Electronic dielectric constant, by material and method

beta-Ga2O3. Calculations give 3.77 with r2SCAN meta-GGA, 4.22 with DFT (PBE) and 4.08 with DFT-LDA. In the lab it is 3.7 (from n squared).

wurtzite ZnO (P63mc). Calculations give 3.73 with HSE06 hybrid DFT, 4.37 with r2SCAN meta-GGA and 5.32 with DFT (PBEsol). Experiment gives 3.72 (2H).

rock-salt MnO (Fm-3m). Calculations give 4.34 with r²SCAN+U shifted to the HSE06 gap, 4.6 with HSE06 hybrid DFT and 4.16 with HSE06 with independent particles, by independent particles on HSE06's bands. Measurements give 4.95 (experimental column of Table I), 4.85 (rocksalt, single crystal, infrared reflectivity up to 8000 cm-1) and 4.87 (295 K, infrared reflectivity).

zinc-blende GaSb (F-43m). Calculations give 13.71 with HSE06, on the structure from r²SCAN+rVV10, 13.7 with HSE06 hybrid DFT and 15.6 with r2SCAN meta-GGA. Measurements give 14.4 (table mostly at 300 K), 14.44 (cubic, 298 K) and 14 (300 K).

rock-salt RbI. Calculations give 2.59 with PBE0, 3.04 with DFT-LDA and 2.71 with DFT (PBE). Measurements give 2.6.

MoO3 (Pnma). Calculations give 4.84 with HSE06 hybrid DFT and 5.43 with r²SCAN shifted to the HSE06 gap. Experiment gives 5.31 and 5.7.

V3O5 (P2/c). Calculations give 10.3 with r²SCAN+U and PBEsol+U, 7.1 with r²SCAN+U shifted to the HSE06 gap and 9.68 with r²SCAN+U with independent particles and r²SCAN+U's gap. Measurements give 3.3 (semiconducting low-temperature phase, single crystal, 296 K, reflectance spectra).

C-type Y2O3. Calculations give 3.59 with r²SCANh, 3.75 with r2SCAN meta-GGA and 3.54 with HSE06 hybrid DFT. Measurements give 3.7 (square of refractive index), 3.64 and 3.72 (square of refractive index).